First-principles data

[mTASK] orthorhombic As1 O8 Sb1 Sc2 (#65): average electron effective mass = 0.38 m_e
[rVV10] hexagonal nickel sulfide NiS2 (#186), uniaxial [11-20] strain of -1.2%: cell volume per atom = 16.7 Å³ per atom; vs experiment: unstrained NiS2 (Pa-3): volume = 15.24 Å³/atom (135 K, diffraction)
[PET-OMat-S (machine-learned potential)] stannite Cu2CoSnSe4: cell volume per atom = 23.2 Å³ per atom; vs experiment: volume = 22.72 Å³/atom (diffraction)
[rev-vdW-DF2] AgSc2AlO5 (P3m1): formation energy from the elements = -2.74 eV/atom
[rev-vdW-DF2] orthorhombic mercury bromide HgBr2 (#36), pressure: 3 GPa: lowest Γ-point phonon frequency excluding acoustic modes (imaginary reported as negative) = 25.52 cm⁻¹
[PET-OMat-S+D3(BJ) (machine-learned potential)] C10H5Cl2NO2 (P-1), at 3 GPa: cell volume per atom = 9.7 Å³ per atom; vs experiment: C10H5Cl2NO2 (P-1) at ambient pressure: volume = 11.82 Å³/atom (173 K, diffraction)
[GGA-PBEsol] cubic lithium samarium sulfide LiSmS2 (#227): total magnetic moment per atom = 1.25 μ_B/atom
[PBE0] PbGe2Cl6 (C2/m): calculated band gap E_g = 4.36 eV